First-principles data

Task: estimate the vdW-DF result for PtNbS₃Se (space group P3m1, No. 156).
Answer: average DOS within approximately ±0.2 eV of the Fermi level 0.407 states/eV per atom

Q: What does PBEsol+SOC give for FeCoSn (space group P63/mmc)?
A: The average DOS within approximately ±0.2 eV of the Fermi level is 1.195 states/eV per atom, the largest atomic spin magnetic moment is 2.506 μB and the maximum absolute local orbital moment is 0.077 μB.

Q: What does HISS give for ordered PuAs₀.₇₅P₀.₂₅ (space group Pm-3m, No. 221) (+1.5% (001) biaxial strain) (remark: doubtful: the cells may be in different spin or electronic states, so their differences needn't come from the stated change)?
A: The average DOS within approximately ±0.2 eV of the Fermi level is 0.396 states/eV per atom, the degree of spin polarisation around EF is 86.78 % and the largest atomic spin magnetic moment is 4.730 μB.

Q: What does r2SCAN give for IrCr₂ (space group Fd-3m, No. 227) (+0.5% (001) biaxial strain)?
A: The average DOS within approximately ±0.2 eV of the Fermi level is 0.685 states/eV per atom, the strain energy is 0.926 meV atom⁻¹ and the average in-plane stress (tensile positive) is 2.459 GPa.

Task: estimate the r2SCAN+SOC result for ordered TaW₀.₈Mo₀.₂ (space group P4/mmm, No. 123) (-3% strain applied along the [110] axis).
Answer: average DOS within approximately ±0.2 eV of the Fermi level 0.653 states/eV per atom

Q: What does r2SCAN+SOC give for Au₄HfScSi₂ (space group Amm2, No. 38) (-0.8% (001) biaxial strain)?
A: The average DOS within approximately ±0.2 eV of the Fermi level is 0.261 states/eV per atom.

Q: What does HSE06 give for Pd₆MnTi (space group P4/mmm, No. 123)?
A: The average DOS within approximately ±0.2 eV of the Fermi level is 0.474 states/eV per atom, the degree of spin polarisation around EF is -11.76 % and the largest atomic spin magnetic moment is 4.442 μB.

Q: What does r2SCAN give for TiSn₂Te₂Se₄ (space group C2/m, No. 12)?
A: The average DOS within approximately ±0.2 eV of the Fermi level is 0.391 states/eV per atom.

Task: estimate the HSE06 result for GaAg₂Ca₃ (space group P4/mmm, No. 123) (+1% (100) biaxial strain).
Answer: average DOS within approximately ±0.2 eV of the Fermi level 0.561 states/eV per atom, strain energy 1.056 meV atom⁻¹ and average in-plane stress (tensile positive) 0.684 GPa

Q: What does r2SCAN give for Fe₂Ni₃Co (space group P3m1, No. 156)?
A: The average DOS within approximately ±0.2 eV of the Fermi level is 0.857 states/eV per atom, the degree of spin polarisation around EF is -68.47 % and the largest atomic spin magnetic moment is 2.738 μB.

Task: estimate the PBEsol result for PtAgCu2 (space group Pmm2).
Answer: average DOS within approximately ±0.2 eV of the Fermi level 0.360 states/eV per atom

Task: estimate the PBEsol result for CuAg4Zn4 (space group I4/mmm) (on the lattice of AuAg4Zn4).
Answer: average DOS within approximately ±0.2 eV of the Fermi level 0.296 states/eV per atom

Q: What does r2SCAN give for Cu4SrCS (space group P-6m2)?
A: The average DOS within approximately ±0.2 eV of the Fermi level is 0.211 states/eV per atom.

Task: estimate the OFR2 result for Sc2Cu6Ge (space group C2/m) (+3% uniaxial strain along [100]).
Answer: average DOS within approximately ±0.2 eV of the Fermi level 0.440 states/eV per atom

Q: What does PBEsol give for PbAuPdZr (space group F-43m, No. 216)?
A: The average DOS within approximately ±0.2 eV of the Fermi level is 0.417 states/eV per atom and the Fermi velocity averaged over the Fermi surface is 6.592 10⁵ m/s.

Task: estimate the HLE17 result for Ti2InN (space group R3m) (-4.5% biaxial strain in the (11-20) plane).
Answer: average DOS within approximately ±0.2 eV of the Fermi level 0.592 states/eV per atom and Fermi velocity averaged over the Fermi surface 2.447 10⁵ m/s

Q: What does LDA (VWN)+SOC give for Ta3B2 (space group P4/mbm)?
A: The average DOS within approximately ±0.2 eV of the Fermi level is 0.279 states/eV per atom.

Task: estimate the revTPSS result for Ta4Mo3 (space group I4/mmm) (-1% uniaxial strain along [100]).
Answer: average DOS within approximately ±0.2 eV of the Fermi level 0.806 states/eV per atom, strain energy 1.194 meV atom⁻¹ and longitudinal stress in uniaxial tension (+) or compression (−) -2.426 GPa

Task: estimate the WC result for MoCoNi2Si5 (space group Imm2) (+2% biaxial strain in the (100) plane).
Answer: average DOS within approximately ±0.2 eV of the Fermi level 0.575 states/eV per atom

Q: What does PBEsol give for PtBaRb₂O₄ (space group I-4m2, No. 119) (remark: doubtful: a missing or small moment may come from starting with too little spin, or none)?
A: The average DOS within approximately ±0.2 eV of the Fermi level is 1.357 states/eV per atom.

In the lab, unstrained FeCo (Pm-3m) shows an ordered moment of 2.8 μB (for Fe, ordered alloy, approximate, neutron diffraction and magnetization).
Q: What does mTASK give for B2 FeCo (-0.8% strain applied along the [001] axis)?
A: The average DOS within approximately ±0.2 eV of the Fermi level is 0.203 states/eV per atom, the Fermi velocity averaged over the Fermi surface is 9.753 10⁵ m/s, the degree of spin polarisation around EF is 10.79 % and the largest atomic spin magnetic moment is 3.032 μB.

In experiments on Ga3CuNd (I4mm), the ordered moment is 2.33 μB (single crystal, for Nd, 0.3 K, single-crystal neutron diffraction).
Task: estimate the rMS-RPBEl result for Ga₃CuNd (space group I4mm, No. 107).
Answer: average DOS within approximately ±0.2 eV of the Fermi level 0.740 states/eV per atom, degree of spin polarisation around EF 56.91 % and largest atomic spin magnetic moment 2.897 μB

Task: estimate the PBEsol+SOC result for Ni₇Ti (space group P-6m2, No. 187) (remark: doubtful).
Answer: average DOS within approximately ±0.2 eV of the Fermi level 1.530 states/eV per atom

Task: estimate the PBEsol result for ordered Cd₀.₈Mg₀.₂O (space group I4/m, No. 87).
Answer: average DOS within approximately ±0.2 eV of the Fermi level 0.117 states/eV per atom